| Compound | Symmetry | Case | Functional | Remark | Result | observed |
|---|---|---|---|---|---|---|
| Mo3TlTe3 | P63/m | In substituting for Tl, 1 in 4 | DFT (LDA) | doubtful: it includes the strain energy of another functional's geometry | substitutional energy 0.27 eV | - |
| Cd$_2$SeTe | P3m1 | neutral Cd-on-Te antisite defect, 36-atom supercell at +1.5% equibiaxial strain parallel to (0001), pure elements as reservoirs | DFT-PBE | doubtful | formation energy 2.62 eV | - |
| YPbPSe | P4/mmm | neutral native Y interstitial, 32-atom simulation cell | DFT-PBE | - | largest displacement magnitude among host-lattice atoms 0.613 Å | - |
| AlNi | P4/mmm | - | DFT-PBEsol | - | volume 11.7 Å^3/atom | AlNi (Pm-3m): volume = 11.96 Å³/atom (diffraction) |
| Si$_2$GeSn | P3m1 | (11-20)-oriented surface, 8.2 Å thick hydrogen-passivated film | HSEsol | - | E$_{vac}$ − E$_{CBM}$ 3.13 eV | - |
| LaSbTe | P4/nmm | (100)-oriented surface, slab thickness = 10.9 Å | DFT-PBE | doubtful: it includes the strain energy of another functional's geometry | γ$_{surf}$ 0.77 J/m^2 | - |
| Sn₂SeSTe₂ | - | ultrathin sheet | PBE+D3(BJ) | - | work function Φ 5.11 eV | - |
| Ge$_3$Si | P3m1 | (11-20)-oriented surface, 6.0 Å thick hydrogen-passivated film | DFT-PBE | - | IP 5.05 eV | - |
| alumina | - | (100)-cut slab, about 12 Å thick, with indium in place of the outermost aluminum | DFT-PBEsol | - | IP 6.58 eV | - |
| InGaAs$_2$ | P3m1 | (11-20)-oriented surface, slab thickness = 4.1 Å | DFT-r2SCAN | - | E$_{vac}$ − E$_{CBM}$ 3.64 eV | - |
| Th$_2$Ag | I4/mcm | (101)-oriented surface, slab thickness = 9.1 Å | DFT-r2SCAN | - | work function Φ 3.29 eV | - |
| InGaO$_3$ | R3c | - | DFT-PBE | - | volume 11.6 Å^3/atom | InGaO3 (P63/mmc): volume = 11.42 Å³/atom (diffraction) |
| Na3AsP2H18 | P-3m1 | - | PET-OMat-S (machine-learned potential) | - | Voigt–Reuss–Hill shear modulus 6.73 GPa; E$_{VRH}$ 17.81 GPa; maximum zone-centre phonon frequency ω$_{max}$ of the modelled cell 1954 cm-1; mixing enthalpy with respect to R-3m NaPH$_6$ and R-3m NaAsH$_6$ -1.562 meV per atom | - |
| Al$_2$AsSb | P-4m2 | substitutional Mg on the Al site, 1 in every 16 substituted | DFT-r2SCAN | - | calculated largest energy gap near the Fermi level 0.951 eV; calculated energy gap between occupied and unoccupied states 0.000 eV | - |
| dibasic lead sulfate (Pb$_3$SO$_6$) | P2$_1$/m | - | rev-vdW-DF2 | - | mean interlayer d-spacing 7.929 Å | - |
| PbZnO$_2$ | P4mm | two-dimensional crystal, number of layers: 1 | r2SCAN+rVV10 | - | average electron effective mass 0.45 m_0 | - |
| MgCdS$_2$ | R3m | (11-20)-oriented surface, slab thickness = 6.1 Å | SevenNet-0+D3(BJ) (machine-learned potential) | - | γ$_{surf}$ 0.73 J/m^2 | - |
| In$_3$AlGaN$_2$As$_3$ | Cm | (010)-oriented surface, slab thickness = 5.8 Å | DFT-r2SCAN | doubtful: it includes the strain energy of another functional's geometry | γ$_{surf}$ 0.66 J/m^2 | - |
| NaCl-type gallium nitride | - | (001)-oriented surface, slab thickness = 12.7 Å | PBEsol+D3 | - | E$_{vac}$ − E$_{CBM}$ 4.75 eV | GaN (wurtzite, P63mc): electron affinity = 4.2 eV |
| SnO | Pmn21 | sheet, 4 layers | r2SCAN+rVV10 | - | E$_{vac}$ − E$_{CBM}$ 3.31 eV | SnO (P4/nmm): electron affinity = 3.8 eV (printed film about 4 nm thick, UPS) |
| 3R-WS2 | R3m | sheet, 1 layer | revTPSS | doubtful | direction-averaged hole mass m$_h$ (harmonic mean) 0.400 m_0 | - |
| cristobalite-like germanium diselenide | I-42d | (110)-oriented surface, slab thickness = 8.1 Å | HSE06@PBE | - | calculated energy gap 2.37 eV | bulk GeSe2 (amorphous): optical gap = 2.25 eV |
| In4Ga2P3As3 | Cm | - | DFT-r2SCAN | - | mean Ga–neighbor distance (4 nearest neighbors) 2.466 Å | - |
| RbMnSb | P4/nmm | - | DFT-PBEsol | not the ground state | volume 30.2 Å^3/atom | volume = 31.60 Å³/atom (diffraction) |
| Ga$_3$AlO$_6$ | Cm | neutral Ga-on-Al antisite defect, 40-atom simulation cell | DFT-PBEsol | - | average outward displacement of the defect's nearest neighbors 0.059 Å; largest displacement magnitude among host-lattice atoms 0.078 Å | - |
| indium(I) iodide | Cmcm | (010)-oriented surface, slab thickness = 12.4 Å | DFT-PBEsol | - | γ$_{surf}$ 0.14 J/m^2 | - |
| SnGeTe$_2$ | Cm | (010)-oriented surface, slab thickness = 8.6 Å | DFT-PBEsol | - | IP 4.51 eV | - |
| Al$_3$P$_2$As | Imm2 | (010)-oriented surface, slab thickness = 11.8 Å | DFT-PBEsol | - | mean nearest-neighbour distance 2.361 Å; geometric slab thickness excluding atomic radii 10.19 Å; minimum nearest-neighbour distance 2.330 Å | - |
| HfWO$_5$ | Pm | - | DFT-PBEsol | - | volume 12.8 Å^3/atom | - |
| LuTiB$_2$O$_6$ | R-3 | - | DFT-PBEsol | - | maximum local spin moment 0.787 Bohr magnetons | - |
| SiSn | R-3m | substitutional Al on the Si site, 1 in every 14 substituted | DFT-PBEsol | - | a-axis length 4.240 Å; unit-cell edge length c 20.86 Å; ⟨d⟩ from the doped site to its 4 NNs 2.586 Å; per-atom volume change ΔV/V$_0$ 0.733 % | - |
| TiPN$_3$ | Amm2 | substitutional O on the N site (next to 1 P), 1 in every 18 substituted | RPBE | doubtful | total magnetic moment per cell 0.016 Bohr magnetons; maximum local spin moment 0.003 Bohr magnetons | - |